Simulation summary

Q: What does DFT-LDA give for cubic manganese nickel germanide (MnNi2Ge) (space group Fm-3m, cubic) (in the MnNi2Sb lattice)?
A: The magnetization M is 1.04 μ_B/atom.

Task: estimate the WC result for Sr2ZnReO6 (space group Fm-3m).
Answer: magnetization M 0.10 μ_B/atom

Task: estimate the DFT (r2SCAN) result for monoclinic cobalt niobium fluoride (CoNbF7) (space group P2_1/m, monoclinic).
Answer: magnetization M 0.33 μ_B/atom

In experiments on unstrained CrSb2 (I4/mcm), the saturation moment per atom is 0.4 μB (saturation moment).
Task: estimate the DFT-LDA result for CrSb2 (space group Fdd2) (+3% biaxial strain in the (010) plane, other dimensions held).
Answer: magnetization M 0.00 μ_B/atom

Task: estimate the DFT (PBE) result for Na2CuO2 (space group Immm).
Answer: magnetization M 0.19 μ_B/atom

Task: estimate the DFT (PBEsol) result for tetragonal FePb2 intermetallic (space group P4_2/mnm, tetragonal).
Answer: magnetization M 0.34 μ_B/atom

Task: estimate the DFT (PBE) result for monoclinic manganese iron tin germanide (MnFe5Sn2Ge2) (space group Cm, monoclinic).
Answer: magnetization M 1.10 μ_B/atom

Q: What does DFT (PBEsol) give for monoclinic FeCo5 intermetallic (space group P2/m, monoclinic) (under +3.6% shear between [010] and [001])?
A: The magnetization M is 1.74 μ_B/atom.

Task: estimate the optB86b-vdW result for C36 Laves phase Co2Ta.
Answer: magnetization M 0.00 μ_B/atom

Q: What does DFT (PBE) give for orthorhombic chromium manganese boride (CrMnB4) (space group Pmmm, orthorhombic) (remark: not the ground state)?
A: The magnetization M is 0.20 μ_B/atom.

Q: What does RPBE give for monoclinic O7P2V (space group P2_1/c, monoclinic)?
A: The magnetization M is 0.10 μ_B/atom.

Q: What does rSCAN give for cubic NbCo intermetallic (space group Pm-3m, cubic)?
A: The magnetization M is 0.00 μ_B/atom.

Task: estimate the DFT (PBE) result for tetragonal europium tantalum oxide (EuTa2O6) (space group P4/mmm, tetragonal) (-1.6% biaxial strain parallel to (001)).
Answer: magnetization M 0.75 μ_B/atom

Task: estimate the DFT (PBEsol) result for NiAs-type chromium antimonide.
Answer: magnetization M 1.30 μ_B/atom

Task: estimate the DFT (PBEsol) result for MnFe5 (space group P2/m) (-0.5% biaxial strain in the (010) plane).
Answer: magnetization M 1.86 μ_B/atom

Q: What does DFT (PBE) give for rhombohedral bismuth iron aluminum oxide (Bi2FeAlO6) (space group R-3, rhombohedral) (+2% biaxial strain parallel to (0001))?
A: The magnetization M is 0.50 μ_B/atom.

Q: What does DFT (PBEsol) give for La2FeAlO6 (space group R-3) (-3% biaxial strain in the (0001) plane) (remark: doubtful)?
A: The magnetization M is 0.10 μ_B/atom.

Task: estimate the PBEsol+U result for cubic yttrium orthoferrite (space group Pm-3m, cubic).
Answer: magnetization M 0.98 μ_B/atom

Task: estimate the DFT (PBEsol) result for trigonal magnesium copper oxide (MgCuO2) (space group P3m1, trigonal) (P3m1-ordered, unlike-pair fraction 38%).
Answer: magnetization M 0.12 μ_B/atom

Task: estimate the DFT (PBE) result for hexagonal hafnium tantalum cobalt carbide (Hf6TaCo3C8) (space group P6/mmm, hexagonal).
Answer: magnetization M 0.16 μ_B/atom

Q: What does DFT-LDA give for monoclinic As2Mn3P2W (space group Pm, monoclinic) (+1.2% biaxial strain parallel to (001))?
A: The magnetization M is 0.65 μ_B/atom.

In experiments on CoPt (P4/mmm), the net moment is 1.2 μB/atom.
Task: estimate the MS2 result for cubic CoPt intermetallic (space group Pm-3m, cubic).
Answer: magnetization M 1.17 μ_B/atom

Q: What does DFT (r2SCAN) give for tetragonal calcium titanium vanadium oxide (Ca2TiVO6) (space group P4/mmm, tetragonal) (in the Sr2TiVO6 lattice)?
A: The magnetization M is 0.10 μ_B/atom.

Task: estimate the LAK result for Ru2Si (space group P63/mmc) (at 3 GPa).
Answer: magnetization M 0.43 μ_B/atom